Simulation summary

formula  symmetry  experiment  theory  volume [Å³/atom]
Ge2 Li1 O6 Tl1  P3̄1c  -  DFT (r2SCAN)  10.3
As1 F4 La1 Mn2  R3m  -  r2SCAN+U  20.2
HfSiS  Pnma  HfSiS (P4/nmm): volume 16.52 Å³/atom (diffraction)  DFT (r2SCAN)  17.2
C1 Mg1 N2  P6₃/mmc  -  DFT (r2SCAN)  10.9
Mo1 Nb1 O4  I4₁md  -  r2SCAN+U  12.0
Eu4 Ir1 Pt3  Pmm2  -  DFT (r2SCAN)  23.9
CsCl-type LaAg  -  volume 26.58 Å³/atom (diffraction)  DFT-PBE  28.1
Cs2AgGaBr6  R-3m  -  r2SCAN+rVV10  31.8